Calculated properties

r2SCAN predicts that Fe4Co3MnB4 [Amm2] has a reflectance at 589 nm of 53.27 %, a refractive index at 589 nm of 3.462, an extinction coefficient at 589 nm of 3.118, a refractive index at 193 nm of 1.608 and an extinction coefficient at 193 nm of 1.994. HSE06+D3(BJ) gives N [P-1] (+1.5% uniaxial strain along [010]) a theoretical band gap of 8.92 eV. When N2 (Pa-3) is measured, the optical gap is 8.5 eV (film, 6 K, VUV absorption). PBEsol gives beta-Mn-type Mo3Al2C (+1.6% [111] uniaxial strain) a density of states within about 0.4 eV of the Fermi level of 0.669 states/eV per atom, an energy relative to the unstrained cell of 3.155 meV/atom and a uniaxial stress, positive in tension of 5.021 GPa. HSE06 gives ZnAl2O4 spinel [#227] a theoretical smallest direct gap of 5.951 eV and a hole mass (harmonic mean over directions) of 0.927 m_e. CHGNet 0.3.0 (machine-learned potential) predicts that PtSi2 [Pnnm] has a volume of 16.2 Å³/atom. WC predicts that hcp Cu ((0001)-plane biaxial strain: +1.5%) has a density of states within about 0.2 eV of the Fermi level of 0.329 states/eV per atom and a mean Fermi velocity of 9.462 10⁵ m/s. PET-OMat-S (machine-learned potential) gives As4 Ga4 In3 Sb3 [#160] a volume of 29.0 Å³/atom. rVV10 predicts that Cl10 Ge4 H6 Si4 [#2] has a bulk modulus of 10 GPa.